DFT results

crystal	space group	system	theory	remark	volume [A^3/atom]	experiment
Pb4SnSTe4	I4/mmm	-0.8% uniaxial strain along [001]	PBEsol	-	31.5	-
B19 PtTi	-	ε_biax = -2% in the (100) plane	MEAM (force field)	-	15.4	unstrained PtTi (Pm-3m): volume = 16.26 Å³/atom (diffraction)
CrPt	Pmma	-	PBEsol	not the ground state; doubtful	13.0	-
Y₂SrCl₈	P4/mmm	-	PBEsol	-	26.2	-